Compound, Space group, System, Functional, Remark, Result, expt.
tetragonal PdAu2In, "P4/mmm, No. 123", -, PBEsol, without LO-TO splitting, ω_max(Γ) 165 1/cm, -
tetragonal Sc2TiSiC, "P4/mmm, No. 123", -, r²SCAN, -, electronic DOS in a window of about ±0.2 eV centered on the Fermi energy 0.630 states/eV per atom, -
Rb2BaThS4, P2/m, -, r²SCAN, -, D_calc 4.290 g/cm3; average nearest-neighbor distance 2.998 angstrom; cell length a 7.747 angstrom; lattice parameter b 4.367 angstrom; lattice parameter c 8.056 angstrom; angle between the a and c axes of the conventional cell 108.3 deg, -
trigonal PdO2, "P-3m1, No. 164", -, r2SCAN+D3(BJ), -, formation energy -0.43 eV atom⁻¹, -
orthorhombic B5N3P2, "Imm2, No. 44", -, PET-MAD-S 1.6 (machine-learned potential), -, formation energy -0.58 eV atom⁻¹, -
wurtzite CdSe, "P63mc, No. 186", -1% biaxial strain parallel to (10-10), r²SCAN, -, volume per atom 28.7 Å³/atom, unstrained CdSe (P63mc): volume = 28.05 Å³/atom (diffraction)
hexagonal Sr2Ga3Al, "P-6m2, No. 187", -, r²SCAN, -, intraband plasma frequency ωp (isotropic average) 3.739 eV; free-carrier plasma energy in the ab plane 4.208 eV; free-carrier plasma energy in the c direction 2.555 eV; ρ × λ (directional average) 21.54 10⁻¹⁶ Ω m²; in-plane ρ0 × λ (⊥ c) 17.37 10⁻¹⁶ Ω m²; ρ0λ along c 41.41 10⁻¹⁶ Ω m², -
La6N4TeS, C2/m, -, PBEsol, -, electronic DOS in a window of about ±0.4 eV centered on the Fermi energy 0.253 states/eV per atom, -
orthorhombic Ag4Al, "Immm, No. 71", -, EAM (force field), -, volume per atom 16.9 Å³/atom, -
cubic Ge3TaC, "Pm-3m, No. 221", -, r²SCAN, -, volume per atom 15.2 Å³/atom, -
cubic Sr6AlFeO2, "Fm-3m, No. 225", -, N12, -, volume per atom 26.2 Å³/atom, -
Y2Ag2Te, P-6m2, -, r²SCAN, -, volume per atom 26.6 Å³/atom, -
tetragonal Ag2Co5, "I4/mmm, No. 139", -, PBEsol, -, vt (polycrystal) 2.512 km/s; θD from the mean sound velocity 364.3 K, -
Ag5Pt, Cmmm, -, SevenNet-0 (machine-learned potential), -, formation energy 0.01 eV atom⁻¹, -
Sc2SbTe, P4/mmm, -, r²SCAN, -, electronic DOS in a window of about ±0.2 eV centered on the Fermi energy 0.491 states/eV per atom; Fermi-surface average of vF 5.371 10⁵ m/s; intraband plasma frequency ωp (isotropic average) 4.091 eV; free-carrier plasma energy in the ab plane 4.057 eV; free-carrier plasma energy in the c direction 4.158 eV; ρ × λ (directional average) 17.61 10⁻¹⁶ Ω m², -
tetragonal Rb2CaCl2I2, "I4/mmm, No. 139", under 4.5 GPa pressure, PBEsol, -, lowest ω_opt(Γ) (< 0 if imaginary) 37.19 1/cm; average high-frequency dielectric constant 3.423; mean long-wavelength refractive index 1.850; optical birefringence (extraordinary minus ordinary) 0.058, -
hexagonal ZnTiO3, -, under uniaxial strain of +2.25% in the [0001] direction, MS-B86bl, -, volume per atom 10.8 Å³/atom, -
cubic Na4AuCl3, "Pm-3m, No. 221", -, PET-MAD-S 1.6 (machine-learned potential), -, longitudinal acoustic velocity (polycrystalline average) 3.464 km/s; vt (polycrystal) 1.875 km/s; θD from the mean sound velocity 218.2 K, -
orthorhombic MgSnPAs, "I212121, No. 24", -, PET-OMAD-S (machine-learned potential), -, shear modulus (VRH average) 22.71 GPa; Hill-averaged Young's modulus 59.56 GPa; Poisson's ratio (Voigt–Reuss–Hill average) 0.311; longitudinal acoustic velocity (polycrystalline average) 4.577 km/s; vt (polycrystal) 2.396 km/s; θD from the mean sound velocity 268.9 K, -
orthorhombic HfGe, "Pnma, No. 62", -, SCAN, doubtful: it includes the strain energy of another functional's geometry, formation energy -0.72 eV atom⁻¹, -
trigonal SrGdAu2Ga2, "P-3m1, No. 164", -, MACE-MPA-0 (machine-learned potential), without LO-TO splitting, ω_max(Γ) 160 1/cm, -
trigonal Sn2TiS2Se4, "P-3m1, No. 164", -1.5% biaxial strain parallel to (0001), rVV10, without LO-TO splitting, ω_max(Γ) 289 1/cm, -
scheelite-type LuAsO4, -, -, optB88-vdW, -, formation energy -2.58 eV atom⁻¹, -
beta-HgS, F-43m, -, r²SCAN, -, highest Gamma-point phonon wavenumber of the calculated cell 269.7 1/cm, -
tetragonal V5RuGa2, "P-4m2, No. 115", -, r²SCAN, -, volume per atom 13.3 Å³/atom, -
trigonal BaSi2, "P-3m1, No. 164", +1.5% biaxial strain parallel to (10-10), HSE06, -, lowest ω_opt(Γ) (< 0 if imaginary) 133.4 1/cm, -
trigonal Rh3CuGa2, "P-3m1, No. 164", -, HSE06, -, lowest ω_opt(Γ) (< 0 if imaginary) 142.2 1/cm, -
TiTeH2, R-3m, on the lattice of HfTeH2, PBEsol+DMFT, -, largest paramagnetic-state d-shell local moment at long times 0.079 μB; maximum short-time (τ = 0) d-shell moment 1.571 μB; effective mass enhancement 1.142, -
tetragonal LiZnSbO4, "I-4, No. 82", -, HSE06, -, D_calc 4.323 g/cm3; average nearest-neighbor distance 1.907 angstrom; cell length a 4.705 angstrom; lattice parameter c 8.956 angstrom; ⟨d⟩ from the Sb site to its 4 NNs 1.874 angstrom, -
orthorhombic Cd3Cu, "Pmm2, No. 25", with the lattice vectors of Ag3Cu, LDA, -, calculated E_gap 0.00 eV, -
magnesite (MgCO3), -, under 15 GPa pressure, PET-OMAD-S (machine-learned potential), -, shear modulus (VRH average) 89.14 GPa; Hill-averaged Young's modulus 229.4 GPa; second-order elastic constant C11 368.1 GPa; second-order elastic constant C12 122.5 GPa; second-order elastic constant C13 115.3 GPa; second-order elastic constant C33 220.8 GPa, "MgCO3 (R-3c) at ambient pressure: C11 = 259 GPa (ultrasonic), C33 = 156 GPa (ultrasonic); MgCO3 (magnesite, R-3c) at ambient pressure: shear modulus = 68 GPa (single crystal, 298 K, isotropic average), Young's modulus = 169.7 GPa, C12 = 75.6 GPa (298 K), C13 = 58.8 GPa (298 K)"
orthorhombic SnGe2O6, "Ima2, No. 46", -, r²SCAN, -, formation energy -1.63 eV atom⁻¹, -